Formula  Space group  Functional  Volume [Å^3/atom]  experiment
Sc4MgSnC2  P-6m2  r2SCAN  19  -
CoGdSi  P4/nmm, No. 129  r2SCAN  18  -
AgIrRb2H6  P-3m1, No. 164  r2SCAN  16  -
In3Pd2La  P6/mmm, No. 191  r2SCAN  22  -
AgCaF5  P-1, No. 2  r2SCAN  14  -
Fe2Pr5O12  C2/m, No. 12  r2SCAN+U  15  -
In2Ni4Y2La  C2/m, No. 12  r2SCAN  20  -
Ga6AgCa2  C2/m, No. 12  r2SCAN  20  -
In2SrI8  C2/m, No. 12  r2SCAN+rVV10  45  -
ScCeRb2Se4  P2/m, No. 10  r2SCAN+rVV10  30  -
AgSrCl4  Pmmn, No. 59  r2SCAN+rVV10  26  -
Pd3HfSr2Sb4  P-4m2, No. 115  r2SCAN  24  -
Au3Ir3La8N  R-3m, No. 166  r2SCAN  29  -
Co6Sc2B  I4/mmm, No. 139  r2SCAN  12  -
C10H5BrO3  P-1  r2SCAN+rVV10  11  volume = 11.13 Å³/atom (100 K, diffraction)
Ga4ZnIr3Ca2  P-4m2, No. 115  r2SCAN  18  -
Rb4TeS  P4/mmm  r2SCAN+rVV10  44  -
Sn6AuNi  R-3, No. 148  r2SCAN  24  -
margarite (CaAl4Si2O12H2)  -  r2SCAN  10  -
K2CsAt3  P-3m1, No. 164  r2SCAN+rVV10  50  -
Pd6Ca5Si6  Im-3m, No. 229  r2SCAN  19  -
Au4CaSr3  Im-3m, No. 229  r2SCAN  27  -
Hf2CrGe2  P4/mbm  r2SCAN  17  -
Sc3BSb  Pm-3m  r2SCAN  20  -